First-principles data

In experiments on LiMnO2 (orthorhombic, Pmmn), the density is 4.2 g/cm³.
Task: estimate the HSE06 result for monoclinic LiMnO2 (space group C2/m).
Answer: calculated smallest direct gap 3.78 eV, density 4.24 g cm⁻³ and energy relative to the most stable decomposition products -41 meV/atom

Q: What does HSE06 give for tetragonal CaHgZn2S4 (space group #121)?
A: The calculated smallest direct gap is 2.64 eV and the calculated band gap in the presence of spin-orbit coupling is 2.62 eV.

Q: What does HSE06 give for rhombohedral KYO2 (space group #166)?
A: The calculated smallest direct gap is 5.81 eV.

Task: estimate the HSE06 result for YSbS4 (space group P-1).
Answer: calculated smallest direct gap 2.38 eV and calculated band gap in the presence of spin-orbit coupling 2.38 eV

When SiC (F-43m) is measured, the smallest direct gap is 5.8 eV (3C, X5v-X1c critical point transition, assigned with band calculation, reflectivity).
Q: What does HSE06 give for beta-SiC?
A: The calculated smallest direct gap is 5.72 eV.

Task: estimate the HSE06 result for BiScSe3 (space group Pnma).
Answer: calculated smallest direct gap 1.77 eV and calculated band gap in the presence of spin-orbit coupling 1.25 eV

Task: estimate the HSE06 result for orthorhombic Au2SnSeS2 (space group #36).
Answer: calculated smallest direct gap 2.11 eV and calculated band gap in the presence of spin-orbit coupling 1.97 eV

Task: estimate the r2SCAN+rVV10 result for BaIn2P2 (space group P63/mmc).
Answer: calculated smallest direct gap 0.56 eV

Q: What does HSE06 give for tetragonal ordered MgSe0.2S0.8 (space group #139)?
A: The calculated smallest direct gap is 3.66 eV.

In the lab, LiTaO3 (R3c) shows a smallest direct gap of 4.9 eV (298 K) and a density of 7.454 g/cm³ (trigonal, 298 K, X-ray density).
Task: estimate the HSE06 result for ferroelectric LiTaO3.
Answer: calculated smallest direct gap 5.44 eV, density 7.46 g cm⁻³ and energy relative to the most stable decomposition products -38 meV/atom

Q: What does HSE06 give for Cs2MnS2 (space group Ibam)?
A: The calculated smallest direct gap is 3.61 eV.

Task: estimate the HSE06 result for YTeBr (space group Pmmn).
Answer: calculated smallest direct gap 2.13 eV

Q: What does r2SCAN+U give for monoclinic Na2MgGeO4 (space group #10)?
A: The calculated smallest direct gap is 3.51 eV.

Measurements on TlInS2 (C2/c) find a band gap of 2.2 eV (indirect). Measurements on TlInS2 (monoclinic layered, C2/c) find a smallest direct gap of 2.28 eV (300 K, optical measurements).
Q: What does HSE06 give for TlInS2-III?
A: The calculated smallest direct gap is 1.98 eV and the calculated band gap in the presence of spin-orbit coupling is 0.83 eV.

In experiments on CaO (NaCl structure, Fm-3m), the smallest direct gap is 6.88 eV (2 K, at X).
Task: estimate the HSE06 result for B2 CaO.
Answer: calculated smallest direct gap 4.83 eV

Q: What does HSEsol give for orthorhombic SrAg3F6 (space group #65)?
A: The calculated smallest direct gap is 1.96 eV, the density is 5.23 g cm⁻³ and the energy relative to the most stable decomposition products is 47 meV/atom.

Task: estimate the HSE06 result for trigonal BaSnTeO6 (space group #149).
Answer: calculated smallest direct gap 4.65 eV

Task: estimate the HSE06 result for orthorhombic Al2VO5 (space group #63).
Answer: calculated smallest direct gap 2.27 eV, density 3.85 g cm⁻³ and energy relative to the most stable decomposition products 27 meV/atom

Q: What does HSE06 give for Li4Ca(BO3)2 (space group Pnnm)?
A: The calculated smallest direct gap is 6.66 eV, the density is 2.39 g cm⁻³ and the energy relative to the most stable decomposition products is -11 meV/atom.

Q: What does HSE06 give for orthorhombic CaPb3Te4 (space group #65)?
A: The calculated smallest direct gap is 1.34 eV.

Q: What does HSE06 give for BeWO4 (space group P2/c)?
A: The calculated smallest direct gap is 4.89 eV and the calculated band gap in the presence of spin-orbit coupling is 4.74 eV.

Measurements on SnSe (orthorhombic (GeS-type, Pnma)) find a smallest direct gap of 1.07 eV (single crystal, 20 K, photoreflectance). Measurements on SnSe (phase not stated) find a band gap of 0.9 eV (indirect, bulk).
Q: What does HSE06 give for beta-SnSe?
A: The calculated smallest direct gap is 0.72 eV and the calculated band gap in the presence of spin-orbit coupling is 0.45 eV.

Q: What does HSE06 give for tetragonal LiTlO2 (space group #141)?
A: The calculated smallest direct gap is 2.52 eV.

Task: estimate the HSE06 result for ZnSb2O5 (space group Pbca).
Answer: calculated smallest direct gap 2.55 eV

Q: What does HSE06 give for As2Te2S (space group R-3m)?
A: The calculated smallest direct gap is 1.07 eV.

Task: estimate the HSE06 result for CsDy2Ag3Te5 (space group Cmcm) (remark: 4f levels left out).
Answer: calculated smallest direct gap 1.76 eV

Q: What does HSE06 give for spinel Na2WO4?
A: The calculated smallest direct gap is 6.76 eV and the calculated band gap in the presence of spin-orbit coupling is 6.75 eV.

Q: What does HSE06 give for rhombohedral ordered Hg0.5Zn0.5O (space group #166)?
A: The calculated smallest direct gap is 2.32 eV.

Q: What does HSE06 give for hexagonal AuScO2 (space group #194)?
A: The calculated smallest direct gap is 3.01 eV and the calculated band gap in the presence of spin-orbit coupling is 2.75 eV.

Task: estimate the r2SCAN+U result for orthorhombic BaTe2O6 (space group #63).
Answer: calculated smallest direct gap 2.94 eV

As measured, LuVO4 (I41/amd) has a band gap of 3.87 eV (luminescence excitation spectra).
Task: estimate the HSE06 result for zircon-type LuVO4 (space group I41/amd).
Answer: calculated smallest direct gap 4.48 eV

Q: What does HSE06 give for monoclinic V3O7(OH) (space group #11)?
A: The calculated smallest direct gap is 3.55 eV.